DFT results

With AM05, we obtain for CuSiP2 (I-42d) (remark: doubtful: it includes the strain energy of another functional's geometry) an enthalpy of formation of -0.13 eV per atom.
With PBEsol, we obtain for MnTaMoIr (F-43m) a near-Fermi-level density of states (DOS, window half-width ≈ 0.2 eV) of 0.851 states/eV per atom, a mean Fermi speed of 2.751 10⁵ m/s, a spin polarization near the Fermi level of 64.57 %, a polycrystalline shear modulus in the Voigt-Reuss-Hill approximation of 109.5 GPa, a VRH Young's modulus of 286.5 GPa and an elastic modulus C11 of 366.5 GPa.
Calculations on monoclinic TaTe2 (C2/m) with r²SCAN+D3(BJ) yield an a-axis length of 14.81 Å, a cell parameter along the b axis of 3.662 Å, a c lattice constant of 9.444 Å, a ρ of 9.103 g/cm3, an average nearest-neighbor distance ⟨dNN⟩ of 2.736 Å and a conventional-cell β of 111.2 degrees. As measured, it has a = 14.76, b = 3.63, c = 9.32 Å (X-ray diffraction at room temperature, on the paper's own axes) and a density of 9.4 g/cm³.
With PET-OMat-S (machine-learned potential), we obtain for Fe5Pd6Ge (Immm) a B0 of 139 GPa.